First-principles data

When C2/m HgCdO2 (11-1) on top of P3_221 silica (01-11) is calculated with r2SCAN+rVV10, the shortest distance across is 1.65 Å. When a P4mm lead titanate (100)/Fm-3m sodium oxide (110) heterostructure is calculated with r2SCAN+rVV10 with HSE06 band edges, the valence offset (film less substrate) is 0.891 eV and the conduction offset (film less substrate) is 0.156 eV. We ran r2SCAN+rVV10 on Zr5CuBi3 in P6_3/mcm, No. 193 and found that its net magnetic moment is 0.00 μB/atom. We ran r2SCAN+rVV10 with HSE06 band edges on a Pm-3m potassium auride oxide (110)/R-3c alumina (01-12) heterostructure and found that its valence offset (film less substrate) is 1.07 eV and its conduction offset (film less substrate) is -5.71 eV. When a R-3m PtCoO2 (0001)/Fd-3m calcium pyroniobate (110) Schottky contact is calculated with r2SCAN+rVV10 with HSE06 band edges (remark: this method failed a lab check: a barrier's change between two metals on one substrate), the electron barrier is 1.09 eV and the hole barrier is 1.84 eV. We ran r2SCAN+rVV10 on Pm-3m strontium titanate (100) on top of Cmcm magnesium dititanate (001) and found that its work of separation is 1.12 J/m², its shortest distance across is 1.83 Å and its interface dipole is -3.09 eV. When Cmc2_1 tungsten diphosphide (010) on top of P6_3/mmc hafnium (10-10) is calculated with r2SCAN+rVV10, the work of separation is 5.04 J/m², the shortest distance across is 2.59 Å and the contact potential is 1.06 eV. We ran a fit to the RPA's screening (on r2SCAN's bands) on Ca2Pd3O8 in R-3m, No. 166 and found that its inverse range of the screening is 1.36 Å⁻¹. We ran r2SCAN+rVV10 with HSE06 band edges on P63/mmc GaSe(0001) on R-3 MgTiO3(0001) and found that its valence offset (film less substrate) is 1.57 eV and its conduction offset (film less substrate) is -1.91 eV. When half-Heusler YPdBi in F-43m is calculated with r2SCAN meta-GGA, the shear modulus is 42 GPa and the Young's modulus is 109 GPa. We ran r2SCAN+rVV10 on wurtzite-derived Zn2PN3 and found that its net magnetic moment is 0.00 μB/atom. We ran r2SCAN+rVV10 on Fm-3m cobalt disilicide (111) on top of Im-3m tantalum (110) and found that its work of separation is 4.35 J/m², its shortest distance across is 2.45 Å and its contact potential is 0.252 eV. When P-3m1 La2O3(01-11) on Cmce LaOS(110) is calculated with r2SCAN+rVV10 with HSE06 band edges, the valence offset (film less substrate) is -2.05 eV and the conduction offset (film less substrate) is 0.706 eV. We ran DFT (PBEsol) on Zr2IrZn in Fm-3m, No. 225 and found that its volume is 17.7 Å³/atom. Experiment gives Pb3V2O8 (R-3m) a volume of 16.27 Å³/atom (diffraction). We ran r2SCAN meta-GGA on Pb3V2O8 in R-3m and found that its volume is 14.5 Å³/atom. We ran r2SCAN+rVV10 with HSE06 band edges on a Fm-3m yttrium nitride (100)/P4_2/nmc zirconia (001) heterostructure, coincidence cell 3 and found that its valence offset (film less substrate) is 2.54 eV and its conduction offset (film less substrate) is -2.09 eV. We ran r2SCAN+rVV10 on Fm-3m sodium chloride (100) on top of Fm-3m ceria (110), coincidence cell 2 and found that its work of separation is 0.400 J/m², its shortest distance across is 2.47 Å and its interface dipole is 0.431 eV. When P6_3mc zinc oxide (11-20) on top of R-3 magnesium titanate (01-12) is calculated with r2SCAN+rVV10, the work of separation is 2.36 J/m², the shortest distance across is 1.94 Å and the interface dipole is 0.161 eV. We ran r2SCAN+rVV10 on P6_3/m silicon nitride (10-10) on top of R-3m NaInS2 (10-14) and found that its work of separation is 1.44 J/m², its shortest distance across is 2.10 Å and its interface dipole is 0.196 eV. We ran r2SCAN+rVV10 on P6_3/mmc osmium (10-10) on top of P4/nbm BaAl2Te4 (100) and found that its shortest distance across is 2.49 Å and its interface dipole is 0.718 eV. We ran r2SCAN+rVV10 on the rhodium (111)/beryllium oxide (10−10) interface and found that its spacing is 2.34 Å. We ran r2SCAN+rVV10 on R-3m AgScO2 (01-12) on top of Pmc2_1 ScAlN2 (010) [wurtzite (10-10)], coincidence cell 2 and found that its work of separation is 1.58 J/m², its shortest distance across is 2.15 Å and its interface dipole is 0.498 eV. When I4/mcm dimolybdenum boride (001) on top of Pnma yttrium scandate (001), coincidence cell 2 is calculated with r2SCAN+rVV10, the shortest distance across is 2.02 Å and the interface dipole is 2.46 eV. We ran r2SCAN+rVV10 on Cmcm YGe (010) on top of Imma zinc orthostannate (010) [spinel (110)] and found that its shortest distance across is 2.08 Å and its interface dipole is -1.51 eV.